Sr3ZnSi2O8 (C2/c) | r²SCAN | net magnetic moment μ: 0.00 Bohr magnetons per atom
RhZnAs (F-43m) | r²SCAN | formation enthalpy: -0.27 eV atom⁻¹
Ag2PbGeS4 (Ama2) | HSE | calculated energy gap: 2.52 eV; vs expt.: band gap 1.82 eV (absorption onset)
TaWB2 (Amm2) | r²SCAN | net magnetic moment μ: 0.00 Bohr magnetons per atom
BaYIO6 (P312) | DD-r2SCANH with spin-orbit coupling | DD-r²SCANH E_g(min. direct) − E_g(fundamental): 0.00 eV
AsSCl (P21/c) | HSE06+D3 | calculated energy gap: 2.92 eV
YBi2O4I (P4/mmm) | HSE | calculated E_g (direct): 2.81 eV
Rb2LiPS4 (C2/c) | r²SCAN | average volume per atom: 27.9 Å^3/atom
LiMg2Hg2Al (Pmma) | r²SCAN | crystal density: 7.02 g/cm3 | E_coh: 1.78 eV atom⁻¹ | DOS at the Fermi level: 0.268 per eV per atom
Ti2OsC (I4mm) | r²SCAN | crystal density: 9.56 g/cm3 | E_compound − E_competing phases: 130 meV/atom | E_coh: 7.04 eV atom⁻¹ | DOS at the Fermi level: 0.11 per eV per atom
Ba2TiSi2O8 (P4bm) | DD-RSH-CAM with spin-orbit coupling | calculated energy gap: 8.39 eV
Na2O2 (P-62m) | r2SCAN, of the electrons alone, at long wavelengths | refractive index: 1.537 | Δn: 0.162
NaZnP (P4/nmm) | r2SCAN+rVV10 | calculated Kane energy E_P of the lowest direct interband transition: 0.00 eV
Ag2ZnSiO4 (P2/c) | r²SCAN | crystal density: 5.78 g/cm3 | E_coh: 4.49 eV atom⁻¹
NaAu2P (I41/amd) | r2SCAN+rVV10 | net magnetic moment μ: 0.00 Bohr magnetons per atom
CsCuZnS2 (I-4m2) | r2SCAN+rVV10 | average volume per atom: 21.9 Å^3/atom
Ag3O (R-3) | r²SCAN | crystal density: 9.23 g/cm3 | E_compound − E_competing phases: 43 meV/atom | E_coh: 2.95 eV atom⁻¹ | DOS at the Fermi level: 0.15 per eV per atom
AgBiSCl2 (Cmcm) | optB86b-vdW | crystal density: 5.83 g/cm3 | E_compound − E_competing phases: -28 meV/atom
Li2InGa (F-43m) | GGA-PBE | calculated energy gap: 0.00 eV
LuNiSn4 (Cmcm), wavelength: 633, thickness: 10 | PBEsol, from the optical spectrum | conduction-electron plasma energy: 4.23 eV
Cs2CrCl6 (I4/mmm), gap: HSE06, wavelength: 589, thickness: 500 | r2SCAN+rVV10 with independent particles and HSE06's gap, where absorption reaches 1 per μm | photon energy at which the absorption coefficient reaches 1 μm⁻¹: 1.62 eV
LuPt2Ga2 (I4/mmm) | r²SCAN | average volume per atom: 18.0 Å^3/atom
Li4Ge2I7Br (Pm), nonmagnetic calculation | r²SCAN | formation enthalpy: -0.93 eV atom⁻¹
Cs2SeCl6 (Fm-3m) | HSE | calculated E_g (direct): 3.50 eV